Computed values

Compound; Symmetry; Case; experimental value; Theory; Calculated band gap [eV]
AlMnY; Imma; -; -; r²SCAN; 0.00
CoNb₄Si; P4/mcc; -; band gap 0 eV (a metal, no gap); r²SCAN; 0.00
KNb₄O₆; P4/mmm; -; -; GGA-PBE; 0.00
Cs₂O₄SrTh; P2/m; -; -; HSE; 3.70
FeN₂; Pnnm; -; -; GGA-PBE; 0.00
ORb₂Se₂Si; C2/m; -; -; HSEsol; 3.73
Br₂NbSeTe; C2/m; start: r²SCAN; -; GW (G₀W₀@r²SCAN); 1.35
GeSb₄Sr₄; P4̄3n; -; -; HSE; 0.74
tetragonal inverse Heusler Mn₂RhSn; -; -; -; GGA-PBE; 0.00
CsPb2BiF8; P-3m1; -; -; HSE; 5.23
BaBr₅Tl₃; P2₁2₁2₁; -; -; HSE; 4.16
Rb2FeGaO4; Pc; -; -; r²SCAN+U; 3.46